PBEsol predicts that scheelite-type NaO<sub>4</sub>I [I4<sub>1</sub>/a, tetragonal] (biaxially strained by +1% in the (001) plane) has a static k value of 9. In experiments on unstrained NaO4I (scheelite structure, I41/a), the static permittivity is 6.3 (polycrystal, 298 K).

BEEF-vdW predicts that orthorhombic IrMn<sub>3</sub>Ti<sub>2</sub>Hf<sub>2</sub> [Pmmm, orthorhombic] (biaxially strained by +1.6% in the (100) plane) has a magnetization M of 0.1 μ_B/atom.

r2SCAN+rVV10 gives beta-PbO<sub>2</sub> [P4<sub>2</sub>/mnm, tetragonal] an optical reflectivity at a wavelength of 589 nm of 19.01 %, a n(589 nm) of 2.376, an extinction coefficient k at 589 nm of 0.580, a n(193 nm) of 1.674 and an extinction coefficient k at 193 nm of 0.845. In the lab, it shows a refractive index of 2.3 (plattnerite, rutile type, at 589 nm, mean).

PBEsol gives Ba5SrTi4O14 [Amm2] (+1% uniaxial strain along [001]) a cell volume per atom of 14 Å3/atom.

QSGW gives N [Cmcm] a computed E<sub>gap</sub> of 14.9 eV. Measurements on N2 (Pa-3) find an optical gap of 8.5 eV (film, 6 K, VUV absorption).

MACE-MPA-0 (machine-learned potential) predicts that tetragonal ZnMn<sub>6</sub>SiN<sub>2</sub> [P4/mmm, tetragonal] has an incompressibility of 145 GPa.

HSE06+D3 predicts that trigonal ZrHf<sub>4</sub>S<sub>6</sub>Se<sub>4</sub> [P3m1, trigonal] (under 0.5 GPa pressure) has a cell volume per atom of 23 Å3/atom.

PET-OMAD-S (machine-learned potential) predicts that tetragonal Zn<sub>2</sub>Pt<sub>5</sub>Nb [I4/mmm, tetragonal] has a single-crystal elastic constant C44 of 102.2 GPa, a Voigt-Reuss-Hill Poisson ratio ν<sub>VRH</sub> of 0.313, an aggregate compressional wave velocity V<sub>P</sub> of 4.433 km/s, a transverse elastic wave velocity in the polycrystal of 2.314 km/s and an elastic-constant Debye temperature T<sub>D</sub> of 314.6 K.

HSE06 gives orthorhombic PbCoGdSi<sub>2</sub> [Aem2, orthorhombic] (remark: doubtful: it includes the strain energy of another functional's geometry) a formation energy from the elements of -0.2 eV/atom.

PBEsol+U gives tetragonal PdIr<sub>3</sub>Sc<sub>2</sub>Si<sub>4</sub> [P-4m2, tetragonal] a cell volume per atom of 16 Å3/atom.

r²SCAN gives monoclinic CaOF [C2/m, monoclinic] (biaxially strained by +3.6% in the (001) plane) (remark: doubtful: two programs disagree under PBEsol) a direction-averaged hole mass m<sub>h</sub> (harmonic mean) of 7.386 m_e and a strain energy per atom of 14.46 meV/atom.

HSE06 gives orthorhombic Zr<sub>3</sub>SiN [Cmcm, orthorhombic] a formation energy from the elements of -1.3 eV/atom.

WC predicts that CdO [Fm-3m] (+2% biaxial strain in the (110) plane) has an average DOS within approximately ±0.2 eV of the Fermi level of 0.202 states/eV per atom, a mean Fermi speed of 2.250 10⁵ m/s, a strain energy per atom of 7.390 meV/atom and a mean biaxial stress (tension positive) of 4.593 GPa.

rVV10 gives triclinic C<sub>4</sub>H<sub>6</sub>O<sub>2</sub>Se<sub>2</sub> [P-1, triclinic] (remark: without LO-TO splitting) a highest Γ-point phonon frequency of 3071 cm^-1.

PBEsol gives tetragonal Zn<sub>4</sub>RbAs<sub>3</sub> [P4/mmm, tetragonal] (biaxially strained by +0.5% in the (001) plane) a strain energy per atom of 0.252 meV/atom and a mean biaxial stress (tension positive) of 0.434 GPa.

PBEsol predicts that rhombohedral GaAl [R-3m, rhombohedral] (biaxially strained by -1.5% in the (0001) plane) (remark: doubtful: the k-mesh, or the interpolation on it, may be too coarse) has a cell volume per atom of 17 Å3/atom.